Ag6Mo10O33 [P-1] | HSEsol (remark: it relaxed far from the starting structure) | volume: 13.5 Å³/atom; vs experiment: volume = 13.71 Å³/atom (diffraction)
alpha-cerium dicarbide | r²SCAN+D3 | volume: 15.2 Å³/atom; vs experiment: volume = 16.21 Å³/atom (diffraction)
Fe2VSn [Fm-3m] | HSEsol | volume: 13.7 Å³/atom; vs experiment: volume = 13.23 Å³/atom (diffraction)
rock salt rubidium bromide | revPBE+D3 | volume: 42.1 Å³/atom; vs experiment: volume = 40.65 Å³/atom (diffraction)
C15 CaAl2 | r2SCAN | cohesive energy: 3.45 eV per atom
wurtzite aluminium nitride [P63mc] | r²SCAN0 (remark: without LO-TO splitting) | top optical phonon: 766 cm-1; vs experiment: AlN (F-43m): highest zone-centre phonon = 646 cm⁻¹ (film, infrared spectroscopic ellipsometry)
SnGeS3 [P21/c] | r²SCAN+D3 | calculated least direct gap: 1.86 eV; vs experiment: band gap = 2.23 eV
TlCr5Se8 [C2/m] | BLYP | energy of formation: -0.56 eV/atom
CrB-type PrNi | OFR2 | lattice constant a: 3.833 Å | lattice constant b: 10.601 Å | lattice constant c: 4.255 Å; vs experiment: a = 3.831, b = 10.543, c = 4.369 Å (diffraction, on the paper's own axes)
half-Heusler HfPdSn [F-43m] | PET-MAD (a learned potential that was trained on r²SCAN), at its own relaxed structure and not DFT's | energy of formation: -0.77 eV/atom
hcp Tb [P63/mmc] | rVV10 (remark: 4f moments left out) | net moment: 0.00 μB/atom; vs experiment: saturation moment per atom = 9.34 μB (low-temperature saturation magnetization)
CaTaO2N [Pmc21] | optB86b-vdW | energy of formation: -2.61 eV/atom
rutile germanium(IV) oxide | rVV10 | bulk modulus: 198 GPa; vs experiment: bulk modulus = 265 GPa (rutile type, K' fixed at 4, high-pressure X-ray diffraction)
rhombohedral divanadium trioxide | PBE+D3 | bulk modulus: 216 GPa; vs experiment: bulk modulus = 175 GPa (powder, X-ray diffraction under hydrostatic compression)
LaRu4P12 [Im-3] | LDA | energy of formation: -0.80 eV/atom
lithium zinc nitride [F-43m], using the r²SCAN-relaxed structure | DD-r²SCANH with spin-orbit coupling | calculated band gap: 2.13 eV; vs experiment: band gap = 1.98 eV (photoacoustic spectroscopy)
gamma′-trinickel aluminide [Pm-3m] | LAK | lattice constant a: 3.584 Å; vs experiment: a = 3.57 Å (γ')
chalcopyrite zinc silicon diphosphide | rVV10 | lattice constant a: 5.437 Å | lattice constant c: 10.576 Å; vs experiment: a = 5.4, c = 10.441 Å (chalcopyrite, 298 K)
Ca10Ge16B6O51 [Pba2] | revPBE+D3 | calculated least direct gap: 3.10 eV
MnV2O4 [Fd-3m] | AM05 | spin moment of Mn: 3.57 μB | spin moment of V: 1.26 μB; vs experiment: ordered moment = 4.2 μB (for Mn, roughly, at 5 K, by neutron diffraction, on a powder), ordered moment = 1.3 μB (for V, roughly, at 5 K, by neutron diffraction, on a powder)
delafossite AgInO2 [R-3m] | LDA | volume: 14.1 Å³/atom; vs experiment: volume = 14.63 Å³/atom (diffraction)
CoF2 [P42/mnm] | r²SCAN+U | volume: 11.7 Å³/atom; vs experiment: volume = 11.69 Å³/atom (diffraction)
double perovskite tricalcium tungstate | HSE06+D3 | lattice constant a: 5.477 Å | lattice constant b: 5.760 Å | lattice constant c: 9.601 Å | cell angle β: 124.50 degrees; vs experiment: a = 5.54, b = 5.79 Å (powder XRD, on the paper's own axes)
rock salt cadmium monoxide | HSE06+D3 | calculated least direct gap: 2.47 eV; vs experiment: smallest direct gap = 2.3 eV (rock salt)
rock salt ytterbium monoarsenide | HSE06 | volume: 24.3 Å³/atom; vs experiment: volume = 23.12 Å³/atom (diffraction)
cubic spinel cadmium dichromium tetraoxide | RPBE | calculated least direct gap: 1.56 eV
Na2WO4 [Fd-3m] | r2SCAN | electronic permittivity: 2.73
Hf2Au [I4/mmm] | revPBE+D3 | volume: 19.9 Å³/atom; vs experiment: volume = 20.19 Å³/atom (diffraction)
β-dimolybdenum nitride | LDA | elastic constant C33: 434 GPa | elastic constant C44: 71.6 GPa | elastic constant C66: 162 GPa
cubic RbBH4 [F-43m] | rVV10 | elastic constant C33: 40.7 GPa | elastic constant C44: 5.2 GPa | elastic constant C66: 5.2 GPa
CsLu7S11 [Cmce] | rVV10 | volume: 25.6 Å³/atom; vs experiment: volume = 25.13 Å³/atom (293 K, diffraction)
rock salt ytterbium(III) phosphide | PBE+D3 | elastic constant C33: 193 GPa | elastic constant C44: 25.6 GPa | elastic constant C66: 25.6 GPa; vs experiment: C44 = 62 GPa (NaCl structure, single crystal, Brillouin scattering)